crystal; symmetry; system; theory; remark; ΔE_f [eV/atom]; lab value
magnesium germanium diarsenide; Pna21, #33; -; PBEsol; -; -0.23; -
Nb3TaCo12; P4/mmm, #123; -; revPBE; doubtful: it includes the strain energy of another functional's geometry; -0.17; -
Pb7Se6Te; C2/m, #12; -; r2SCAN; doubtful: it includes the strain energy of another functional's geometry; -0.66; -
PbSi5C3Ge3; P3m1, #156; -; SevenNet-0 (machine-learned potential); doubtful: it relaxed to a cell whose proportions differ from the given one's by over 8%; 0.40; -
Cs3Ca2Cl7; I4/mmm, #139; -; MACE-MPA-0 (machine-learned potential); -; -2.36; -
InGaNAs; Pmm2, #25; -; MACE-MPA-0 (machine-learned potential); doubtful: it relaxed to a cell whose proportions differ from the given one's by over 8%; -0.05; -
MnNi6Pt; P4/mmm, #123; -; PBEsol; doubtful; -0.06; -
HfTaMo2; P4/mmm, #123; -; PBEsol; -; -0.09; -
Ga2NP; P3m1, #156; -; PBE+D3(BJ); -; -0.19; -
monoclinic europium(II) orthosilicate; -; -; PBE+U; -; -3.38; -
SrPbSn2O6; P4/mmm, #123; -; optB88-vdW; doubtful: it includes the strain energy of another functional's geometry; -1.95; -
GaAl2As3; Cm, #8; Cm configuration, 44% heteroatomic pairs; r2SCAN; -; -0.57; -
HfZrTiN3; Imm2; -; PBEsol; -; -1.93; -
IrAgRuAl9; P4mm, #99; -; LDA; -; -0.25; -
MoReS4; P-3m1, #164; -; r²SCAN+rVV10; doubtful: it includes the strain energy of another functional's geometry; -0.71; -
CdZn3Se4; P3m1, #156; -; r2SCAN; doubtful: it includes the strain energy of another functional's geometry; -0.80; -
Cs2NaAlH6; Fm-3m, #225; -; revPBE; -; -0.15; -
Mn2HgSn; Pmmm, #47; -; r2SCAN; "not the ground state; doubtful: it includes the strain energy of another functional's geometry"; 0.10; -
copper antimony diselenide; R3m, #160; -; LDA; -; 0.03; CuSbSe2 (Pnma): formation enthalpy -98.4 kJ/mol (at 298 K, by electromotive force measurements)
WSeTe; -; 2D sheet; PET-OMat-S (machine-learned potential); -; -0.24; -
SnSiO4; I-4m2, #119; -; MACE-MPA-0 (machine-learned potential); -; -2.11; -
HfSi5N8; Pm; -; MACE-MPA-0 (machine-learned potential); -; -1.12; -
Al3PAsSb; P3m1, #156; -; PET-OMat-S (machine-learned potential); -; -0.36; -
Sc2GaN3; I4/mmm; -; PET-OMAD-S (machine-learned potential); -; -1.41; -